Simulation summary

When Ge1 Hf3 Ru3 Si2 in P-62m is calculated with r²SCAN, the nearest-neighbour bond length d(Ru–Ge) is 2.50 Å, the nearest-neighbour bond length d(Ru–Si) is 2.52 Å and the nearest-neighbour bond length d(Hf–Si) is 2.73 Å.
When Fe6 Ge2 N1 in P4/mmm is calculated with r²SCAN, the mean atoms-in-molecules (AIM) charge on Fe is 0.41 e, the mean atoms-in-molecules (AIM) charge on Ge is -0.47 e and the mean atoms-in-molecules (AIM) charge on N is -1.51 e.
We ran r²SCAN on the europium copper arsenide EuCu4As2 in R-3m and found that its modulus of rigidity (G) is 23.2 GPa, its Young's modulus is 64.3 GPa, its ν is 0.38, its calculated density is 8.14 g/cm^3, its K is 89.8 GPa and its Ranganathan–Ostoja-Starzewski anisotropy index is 44.
When Ag3 S4 Si1 in Pmn2_1 is calculated with r²SCAN, the absorptive part ε_2 of the interband dielectric function averaged from 800 to 2500 nm is 5.7.
We ran r2SCAN+rVV10 on Pb2SeS in R-3m and found that its ΔE(VB1–VB2) is 1.52 eV.
We ran r²SCAN on the rubidium barium protactinium oxide RbBa2PaO5 in Immm and found that its nearest-neighbour bond length d(Pa–O) is 2.17 Å, its nearest-neighbour bond length d(Ba–O) is 2.58 Å and its nearest-neighbour bond length d(Rb–O) is 3.31 Å.
We ran r²SCAN on Cu3Al in P4/mmm and found that its DOS at the Fermi level is 0.27 per eV per atom.
When the francium sodium molybdenum iodide Fr2NaMoI6 in Fm-3m is calculated with r2SCAN+U+rVV10, the nearest-neighbour bond length d(Mo–I) is 2.83 Å, the nearest-neighbour bond length d(Na–I) is 3.09 Å and the nearest-neighbour bond length d(Fr–I) is 4.19 Å.
We ran r2SCAN+U shifted to the HSE06 gap on the lithium manganese chromium oxide Li4MnCr3O8 in C2/m and found that its E_onset (direct absorption, α = 1/μm) is 3.02 eV, its computed offset of the absorption onset above the band gap is 0.02 eV, its E_onset (direct absorption, α = 10/μm) is 5.20 eV, its direct contribution to the absorption coefficient at 589 nm is 0.00 per μm and its ideal PCE at 0.5 μm absorber thickness (direct transitions only) is 3.5 %.
When the zinc gold fluoride ZnAuF6 in P2_1/c is calculated with r²SCAN, the volume per atom is 13.4 Å³ per atom.
We ran r²SCAN on Ti3Au4In intermetallic in P4/mmm and found that its DOS at the Fermi level is 0.64 per eV per atom.
We ran r2SCAN+rVV10 on C9H6OS in Pc and found that its volume per atom is 10.3 Å³ per atom. Experimentally, it has a volume of 10.99 Å³/atom (293 K, diffraction).